DFT results

DFT-LDA run on BiTaNa2O6 (Fm-3m, #225), under an applied pressure of 12 GPa finished: computed minimum direct energy gap = 1.817 eV
hybrid DFT (HSE06) run on AlTiO3 (R3c, #161) finished: computed band gap = 0.00 eV
DFT (PBE) run on ZnHgTe2 (R3m), -1% biaxial strain in the (0001) plane finished: volume = 32.4 Å³/atom
DFT (r2SCAN) run on CuVI2F (C2/m, #12) (remark: doubtful: it includes the strain energy of another functional's geometry) finished: formation enthalpy = -1.05 eV atom⁻¹
DFT (PBE) run on beta-strontium disilicide (I41/amd, #141), (110) in-plane biaxial strain of +3% finished: volume = 24.1 Å³/atom [experiment: unstrained SrSi2 (I41/amd): volume 22.63 Å³/atom (diffraction)]
GFN1-xTB (tight binding) run on CuAu-ordered Ga2PAs (P-4m2, #115) finished: volume = 23.2 Å³/atom
PBE+D3(BJ) run on B4N3As (Imm2, #44) finished: density ρ = 3.059 g/cc, mean NN distance = 1.533 Å, a-axis length = 2.718 Å, b-axis length = 13.25 Å, c lattice constant = 4.830 Å, ⟨d⟩ from the As site to its 3 NNs = 1.776 Å
PET-OMat-S (machine-learned potential) run on RuNi3Sn4 (R3) finished: bulk modulus B0 = 119 GPa
DFT (PBEsol) run on germanium carbide (GeC) (P3m1, #156), (0001)-plane biaxial strain: -4.5%, cell clamped out of plane (remark: without LO-TO splitting) finished: ω_max(Γ) = 839 cm-1
DFT (PBE) run on VNbTiN3 (C2, #5) finished: volume = 9.8 Å³/atom
DFT (PBE) run on BaCaHf2O6 (Pmm2) finished: CBM effective mass = 0.66 m₀
DFT (r2SCAN) run on Hf2PbBaO6 (P4/mmm, #123) finished: CBM effective mass = 0.68 m₀